First-principles data

Crystal & Symmetry & System & Theory & Calculated E$_{g}$ [eV] & experiment \\
\hline
CdWN2 & P63/mmc & - & HSE06 & 0.0 & - \\
KB2F7 & P1 & - & HSE06 & 10.7 & - \\
MoO$_{3}$ & Cm, monoclinic & - & HSE06 & 2.9 & MoO3 (Pnma): band gap = 2.9 eV (direct) \\
NaLiNb2O6 & R3 & - & DD-r²SCANH with spin-orbit coupling & 5.4 & - \\
Cs2CdH4 & I4/mmm & - & DD-RSH-CAM with spin-orbit coupling & 3.6 & - \\
(H$_{3}$O)Ge$_{2}$HBr$_{2}$ & R3m, rhombohedral & start: r²SCAN & GW (G0W0@r²SCAN) & 1.4 & - \\
Ca$_{2}$ScAsO$_{6}$ & R$\bar{3}$, rhombohedral & - & HSE06 & 5.5 & - \\
MoSeS & P$\bar{6}$m2, hexagonal & - & DD-r²SCANH with spin-orbit coupling & 1.0 & MoSeS (P3m1): band gap = 1.96 eV (film, 1 layer, 13 K, scanning tunnelling spectroscopy) \\
TaMoSe$_{3}$Br & P3m1, trigonal & - & HSE06 & 0.8 & - \\
Th$_{2}$Tc$_{3}$Al & Cmcm, orthorhombic & - & r2SCAN & 0.0 & - \\
NiPdH$_{2}$ & R$\bar{3}$m, rhombohedral & - & r2SCAN & 0.0 & - \\
Mg$_{6}$HfO$_{8}$ & Fm$\bar{3}$m, cubic & - & r2SCAN & 5.3 & - \\
CsClF$_{4}$ & C2/m, monoclinic & - & HSE06 & 6.0 & - \\
CaNH & R3m, rhombohedral & - & HSE06 & 3.1 & - \\
PbV$_{2}$Cl$_{6}$ & R3, rhombohedral & - & HSE06 & 3.2 & - \\
BaCd$_{2}$Sb$_{2}$ & P$\bar{3}$m1, trigonal & - & r²SCAN+rVV10 & 0.3 & - \\